Simulation summary

compound  symmetry  system  method  remark  result  expt.
VHfSe₂Te₂  P2/m  on the lattice of HfZrSe2Te2  LAK  -  DOS within ~0.2 eV of EF 0.339 states/eV per atom; spin polarization ratio near the Fermi energy 46.71 %; maximum spin magnetic moment on a single atom 1.725 Bohr magnetons  -
Mg3N2  P63/mmc  -0.75% biaxial strain in the (0001) plane  HSE06  -  volume per atom 12.3 Å³/atom  -
PtV₃Hf₂  R3̄m  -1.5% uniaxial strain along [0001]  r2SCAN  without LO-TO splitting  highest-frequency Γ mode without LO–TO splitting 338 cm⁻¹  -
cubic BAs  F-43m  -1% biaxial strain in the (110) plane  LDA  -  volume per atom 13.1 Å³/atom  unstrained BAs (F-43m): volume 13.63 Å³/atom (diffraction)
CdCaO₂  Pnma  -  LDA  -  average electron effective mass 0.28 mₑ  -
MoTiS₂Se₂  P6̄m2  -  LDA  -  frequency of the lowest Γ-point optical mode (negative values denote imaginary frequencies) 30.69 cm⁻¹  -
Cd₄MgO₅  I4̄  -  HSE06  -  calculated Eg (direct) 1.646 eV; directional harmonic mean hole mass ⟨1/mh*⟩⁻¹ 0.712 mₑ  -
AlGa₂InP₄  I4̄  -  PET-OMat-S (machine-learned potential)  -  mixing energy relative to In₃AlP₄ and Ga₃AlP₄ in the I4̄2m structure 8.467 meV per atom  -
Zn2GeO4  Cmc21  -  DD-PBE0  -  calculated bandgap 3.78 eV  Zn2GeO4 (R-3): band gap 4.4 eV (powder, diffuse reflectance)
WLuO₄  P2/c  +0.8% biaxial strain in the (010) plane  PBEsol  -  volume per atom 11.7 Å³/atom  -
TiCu3  Pmmn  -1% uniaxial strain along [100]  PBEsol  -  frequency of the lowest Γ-point optical mode (negative values denote imaginary frequencies) 119.5 cm⁻¹  -
HfTiRh2As2  P-4m2  -  optB86b-vdW  -  highest phonon frequency at q = 0 for the cell used in the calculation 266.2 cm⁻¹  -
GaScBaTe₄  P4̄2m  -  MACE-MPA-0 (machine-learned potential)  without LO-TO splitting  highest-frequency Γ mode without LO–TO splitting 260 cm⁻¹  -
TaInO₄  Cmmm  +3% shear strain between [010] and [100]  r²SCAN+D3(BJ)-ATM  without LO-TO splitting  highest-frequency Γ mode without LO–TO splitting 816 cm⁻¹  unstrained TaInO4 (P2/c): highest zone-centre phonon 829 cm⁻¹ (powder, Raman scattering)
Au₉Nb₂Ti  P3̄m1  -  PBEsol+SOC  doubtful: a missing or small moment may come from starting with too little spin, or none  net magnetic moment μ 0.00 Bohr magnetons per atom  -
Sr2IrAuC  P4/mmm  -  HSE06  -  DOS within ~0.2 eV of EF 0.276 states/eV per atom  -
Ga₂Na₂S₂TeSe  Pm  -  HSE06  -  calculated Eg (direct) 2.085 eV  -
CrTiSiC3  P3m1  -  r2SCAN  -  density 3.932 g/cc; average distance from each atom to its closest neighbor 1.928 angstrom; lattice parameter a 3.166 angstrom; cell length c 7.975 angstrom; average distance from the Cr site to its 4 nearest neighbors 1.944 angstrom  -
MoWTaHf  Pm  -  r2SCAN  -  DOS within ~0.2 eV of EF 0.917 states/eV per atom; Fermi velocity averaged over the Fermi surface 4.430 10⁵ m/s; directionally averaged bare plasma frequency 6.174 eV; (ρλ)_avg over directions 7.304 10⁻¹⁶ Ω m²  -
Ge₄SSe₂Te  P2/m  -  PBEsol  -  frequency of the lowest Γ-point optical mode (negative values denote imaginary frequencies) -109.1 cm⁻¹  -
HfLi₂Na₂O₄  C2/m  -  PBEsol  -  formation energy from the elements -2.36 eV atom⁻¹  -
Rh₄Cr  I4/m  +1% uniaxial strain along [100]  r²SCAN+rVV10  -  net magnetic moment μ 0.34 Bohr magnetons per atom  -
ScAlF6  Fm-3m  -  TM  -  volume per atom 14.0 Å³/atom  -
Mg₄AsPN₆  Cm  -  HSE06+BSE  -  refractive index at 589 nm including excitonic effects 2.201  -